First-principles data

Formula	Symmetry	Case	Functional	Remark	Result	experiment
ZrSi3C2Ge2	R3m	at 16 GPa	PBE	-	computed band gap 0.00 eV	-
NbWSe3Te	P3m1	+1.5% biaxial strain in the (0001) plane	PBE+D3(BJ)	-	density of states within about 0.2 eV of the Fermi level 0.595 states/eV per atom; energy relative to the unstrained cell 4.841 meV/atom; mean in-plane stress, positive in tension 2.655 GPa	-
L12 MnNi3	-	-	MACE-MPA-0 (machine-learned potential)	-	volume 11.4 Å³/atom	volume 11.60 Å³/atom (diffraction)
Sc3In3AlN7	Cm, monoclinic	(001) in-plane biaxial strain of +3%, no out-of-plane cell relaxation	r2SCAN	-	electron effective mass 0.20 m_e	-
NiAs-type palladium antimonide	-	-	LDA	-	density of states within about 0.2 eV of the Fermi level 0.466 states/eV per atom; mean Fermi velocity 7.749 10⁵ m/s	-
rhombohedral perovskite BiAlO3	-	(0001) in-plane biaxial strain of -2.25%, no out-of-plane cell relaxation	HSE06@PBE	-	computed band gap 3.97 eV	-
tungsten trisulphide	Pm-3m, cubic	ε_biax = -2.4% in the (111) plane	PBEsol	-	mean in-plane stress, positive in tension -2.690 GPa	-
MnS2	Pa-3	no spin	LDA	doubtful: it includes the strain energy of another functional's geometry	energy relative to the ferromagnetic start 144.5 meV per Mn atom	-
Li2GaScO4	C2/m	-	PET-OMat-S (machine-learned potential)	-	bulk modulus 106 GPa	-
B4N3As	Amm2, orthorhombic	-	vdW-DF-cx	doubtful: it includes the strain energy of another functional's geometry	formation energy -0.43 eV/atom	-
tellurium	Pm-3m, cubic	ε_biax = +2% in the (001) plane	PBE	-	volume 33.7 Å³/atom	unstrained Te (P3121): volume 33.94 Å³/atom (diffraction)
cubic LAO	Pm-3m, cubic	-	PBEsol	-	volume 10.7 Å³/atom	volume 11.11 Å³/atom (diffraction)
BaSrNb2O6	P4/mmm, tetragonal	-	SCAN	-	density of states within about 0.2 eV of the Fermi level 0.256 states/eV per atom	-
WVSeTe3	P3m1, trigonal	ε_biax = +2.4% in the (0001) plane	rev-vdW-DF2	-	strain normal to the (0001) plane -1.223 %	-
InGaAlP3	P3m1, trigonal	-	PBEsol	-	computed band gap 1.06 eV	-
GeSi3C4	P3m1	-0.5% biaxial strain in the (0001) plane	r2SCAN	-	volume 10.6 Å³/atom	-
cubic BTO	-	-0.5% uniaxial deformation along [110]	r2SCAN	-	electron effective mass 0.64 m_e	unstrained BaTiO3 (phase not stated): electron mass 10 m_e (smallest effective mass, slightly oxygen-deficient)
paraelectric lithium tantalate	-	-	PBE	-	lowest optical phonon at the zone centre (negative if imaginary) -159.4 cm⁻¹; mean electronic relative permittivity 5.417	LiTaO3 (R3c): electronic permittivity 4.73 (single crystal, at 500 nm, in the basal plane, square of index near 500 nm, not long-wavelength limit)
Hf2Ag	I4/mmm, tetragonal	-	AM05	-	volume 19.9 Å³/atom	-
NbMo3S7Se	P3m1	-0.5% biaxial strain in the (0001) plane	GFN1-xTB (tight binding)	doubtful: it relaxed to a cell whose proportions differ from the given one's by over 8%	density of states within about 0.4 eV of the Fermi level 0.257 states/eV per atom; energy relative to the unstrained cell 0.393 meV/atom; mean in-plane stress, positive in tension -0.856 GPa	-
Mg2SiGeO6	Cm, monoclinic	strained +2.25% in shear between [010] and [100]	PBEsol	-	mean distance to the nearest neighbour 1.815 Å; shortest distance from Si to its first shell of neighbours 1.634 Å; longest distance from Si to its first shell of neighbours 1.634 Å	-
BiSbTe3	R3m, rhombohedral	strained +4.5% in shear between [11-20] and [1-100]	LDA	-	energy relative to the unstrained cell 6.544 meV/atom; shear stress 1.457 GPa	-
CGT	-	2D form, lattice fixed to that of CrSiTe3	PBEsol	-	mean distance to the nearest neighbour 2.576 Å; height between the outermost atoms 3.439 Å; mean distance from the Ge site to its 4 nearest neighbours 2.540 Å	-
wolframite-type scandium tantalate	-	-	MACE-MPA-0 (machine-learned potential)	-	shear modulus (Hill average) 68.88 GPa; Young's modulus (Hill average) 181.7 GPa; Poisson's ratio (Hill average) 0.319; longitudinal speed of sound in a polycrystal 6.219 km/s; transverse speed of sound in a polycrystal 3.206 km/s; elastic Debye temperature 467.2 K	-
Tl2In2IClBr2	P4mm, tetragonal	-	PBE	-	lattice constant a 5.760 Å; lattice constant c 8.456 Å; density 5.685 g/cm³; mean distance to the nearest neighbour 3.269 Å	-
Ba4Cu2O3S3	Cm, monoclinic	-	PBE	-	computed smallest direct gap 0.346 eV	-
Sr2ZrPbO6	P4/mmm, tetragonal	lattice fixed to that of Ba2ZrPbO6	HSE06@PBE	-	computed smallest direct gap 3.627 eV	-
Cs2Pb2F3I3	Pmm2, orthorhombic	-	PET-MAD-S 1.6 (machine-learned potential)	without LO-TO splitting	highest zone-center phonon 375 cm-1	-
ordered CdS0.5Se0.5	R3m, rhombohedral	-	PBEsol	-	formation energy -0.58 eV/atom	-
MoSeTe	P-6m2, hexagonal	-	r²SCAN+D3(BJ)	-	electron effective mass 0.65 m_e	-
GaB2As3	Imm2, orthorhombic	ε_biax = +0.5% in the (001) plane	revPBE	-	hole mass (harmonic mean over directions) 0.202 m_e; energy relative to the unstrained cell 0.528 meV/atom; mean in-plane stress, positive in tension 0.962 GPa	-
HfMoSe10	-	2D form	LDA	doubtful	work function 4.69 eV	-